{"formula": "orthorhombic Al7Ru2Nb3", "sg": "Fmmm", "case": "-0.5% biaxial strain in the (100) plane", "xc": "r²SCAN", "DOS near EF (about ±0.4 eV) [states/eV per atom]": 0.648, "strain energy per atom [meV atom⁻¹]": 0.932, "average in-plane stress (tensile positive) [GPa]": -1.627}
{"formula": "hexagonal PbScSbBr2", "sg": "P-6m2", "xc": "GW (G0W0@PBE)", "calculated VBM–CBM gap [eV]": 1.0}
{"formula": "monoclinic disilver carbonate (Ag2CO3)", "sg": "C2/m", "xc": "r²SCAN", "hole effective mass mh* harmonically averaged over directions [m₀]": 1.497}
{"formula": "KTiPCl", "sg": "R3m", "xc": "GGA-PBE", "remark": "doubtful", "DOS near EF (about ±0.2 eV) [states/eV per atom]": 0.464, "spin polarization near EF [%]": 90.30}
{"formula": "Hf3S4Se2", "case": "two-dimensional crystal, +1% uniaxial strain in its plane, at right angles to a shortest lattice vector", "xc": "PBE0@PBE", "calculated VBM–CBM gap [eV]": 2.5}
{"formula": "hexagonal Ir6YLuB4", "sg": "P6/mmm", "xc": "GGA-PBEsol", "formation energy from the elements [eV atom⁻¹]": -0.7}
{"formula": "trigonal ordered Cd0.5Zn0.5S", "sg": "P3m1", "case": "on the lattice of CdZnSe2", "xc": "HSE", "calculated minimum vertical band gap [eV]": 1.891}
{"formula": "L12 Zn3Ti", "xc": "MACE-MPA-0 (machine-learned potential)", "average volume per atom [Å³/atom]": 15, "experimental value": "volume 15.20 Å³/atom (diffraction)"}